* Sb2 Se2 Te1 [R-3m, rhombohedral]: PET-OMat-S+D3(BJ) (machine-learned potential) (remark: without LO-TO splitting) highest optical phonon frequency at Γ 181 1/cm
* AlB5P6 [Amm2], at 6 GPa: r2SCAN+rVV10 V/N 15 Å3/atom
* Al1 As1 B1 N1 [P-6m2, hexagonal]: r2SCAN+D3(BJ)-ATM (remark: doubtful: it relaxed to a cell whose proportions differ from the given one's by over 8%) V/N 16 Å3/atom
* KMgSb [P4/nmm], -4.5% biaxial strain in the (110) plane: HSE06@PBE calculated bandgap 1.8 eV
* Hf1 Se4 Zr1 [Cmmm, orthorhombic], at 4 gigapascals: PBE DOS within ~0.2 eV of E_F 0.081 states/eV per atom
* Au1 Bi2 Pd1 Sn6 [P2, monoclinic]: LDA V/N 25 Å3/atom
* Ba2 O6 Ti1 Zr1 [P4/mmm, tetragonal], uniaxial strain ε = -1.5% along [001]: PBEsol unit-cell edge length a 4.109 Å, c-axis length 7.998 Å, density 6.268 g cm⁻³, average nearest-neighbor distance ⟨d_NN⟩ 2.161 Å, shortest O nearest-neighbour distance 1.907 Å, longest O–neighbour distance in the first coordination sphere 2.092 Å
* Ge2 O8 Si1 Sn1 [P2/m, monoclinic], +1% biaxial (001) strain at constant perpendicular cell length: PBEsol average nearest-neighbor distance ⟨d_NN⟩ 1.878 Å, shortest Si nearest-neighbour distance 1.791 Å, longest Si–neighbour distance in the first coordination sphere 1.868 Å
* C40 CrSi2 [P6222], +1% uniaxial strain along [0001]: PBEsol wavenumber of the lowest-lying optical phonon at the Brillouin zone centre (negative if imaginary) 204.8 1/cm
* titanium dioxide [P3_121, trigonal], under uniaxial strain of +1% in the [11-20] direction, other dimensions fixed: PBE electron band mass 1.19 m₀; vs measured: unstrained TiO2 (anatase, I41/amd): electron mass 1 m_e (smallest effective mass, slightly oxygen-deficient)
* Li1 Ni1 O4 Ta1 [C2, monoclinic]: r2SCAN calculated band gap on the k-point mesh, which may exceed the true gap (0 if below 0.1 eV) 0.72 eV
* Au1 In1 Mn3 O8 [Cm, monoclinic]: PBE largest atomic spin magnetic moment 2.450 Bohr magnetons
* wurtzite germanium carbide, at 3 gigapascals: GFN1-xTB (tight binding) V/N 12 Å3/atom
* beta-silver tetraiodomercurate: MS2 (remark: doubtful: it includes the strain energy of another functional's geometry) formation energy per atom -0.3 eV/atom
* Ga1 In2 O6 Sc1 [R3, rhombohedral], uniaxial strain ε = -1.6% along [11-20]: PBE unit-cell edge length a 5.398 Å, c-axis length 14.44 Å, density 6.092 g cm⁻³, average nearest-neighbor distance ⟨d_NN⟩ 2.040 Å, shortest Ga nearest-neighbour distance 1.967 Å, longest Ga–neighbour distance in the first coordination sphere 2.143 Å
* CaB6 [Pm-3m], -1.5% uniaxial strain along [001]: LDA V/N 10 Å3/atom; vs measured: unstrained CaB6 (Pm-3m): volume 10.21 Å³/atom (diffraction)